Simulation summary

When the MoAl₁₂ (0 0 1) surface (space group Im3̄) (3.8 Å slab) is calculated with r²SCAN, the calculated band gap is 0.00 eV.
When the zinc-blende gallium nitride (1 1 0) surface (14.6 Å slab) is calculated with PBE, the ionization energy is 5.79 eV. When GaN (P63mc) is measured, the ionisation energy is 7.5 eV (p-type; sum of electron affinity and band gap).
When the (010) surface of AlBN2 (space group Cm) (8.2 Å film) is calculated with PBEsol, the mean nearest-neighbour distance is 1.566 Å, the separation of the film's two opposite outermost atomic planes is 7.015 Å and the shortest interatomic distance is 1.438 Å.
We ran r²SCAN on Na₃AgO (space group Pm3̄m) and found that its hole effective mass m_h* harmonically averaged over directions is 0.332 m_e.
We ran PBEsol on Cd substituting for Al in AlSb (space group Cmc21) (under +0.5% of biaxial strain in the (11-20) plane, 1 in 16) and found that its unit cell dimension a is 4.332 Å, its lattice parameter b is 7.570 Å, its c lattice constant is 7.196 Å, its average bond length at the dopant site (4 nearest neighbors) is 2.764 Å and its relative variation of the volume per atom is -0.061 %.
We ran PET-OMAD-S (machine-learned potential) on scheelite-type lead tungstate (space group I4₁/a) and found that its volume is 14.8 A^3/atom. In the lab, PbWO4 (I41/a) shows a volume of 14.87 Å³/atom (1 K, diffraction).
When In₂AlP₂As (space group P3m1) is calculated with RPBE, the hole effective mass m_h* harmonically averaged over directions is 0.186 m_e.
When a (100) film of ZrTiSi2 (about 10 Å thick (on the ordered crystal's own axes), with Hf for the outermost Zr) is calculated with r²SCAN, the density of states within about 0.2 eV of the Fermi energy is 0.530 states/eV per atom.
When a 2D form of Al₂TaNbTe₈ is calculated with PBEsol, the unit cell dimension a is 3.575 Å, the lattice parameter b is 6.882 Å, the mean nearest-neighbour distance is 2.759 Å, the out-of-plane distance between the outermost atoms is 3.501 Å, the mean interatomic distance between niobium and its 6 nearest neighbouring atoms is 2.784 Å and the mean interatomic distance between tantalum and its 6 nearest neighbouring atoms is 2.779 Å.
We ran PBEsol on BaSrZrO₄ (space group Cmcm) (remark: doubtful) and found that its conduction-band effective mass is 0.52 m_e.
When the (10-10) surface of LuF3 (space group P-3m1) (16.5 Å film) is calculated with HSE06@PBE, the ionization energy is 11.41 eV.
When SnHfSi₂O₈ (space group P1̄) is calculated with HSE06, the calculated band gap is 4.42 eV.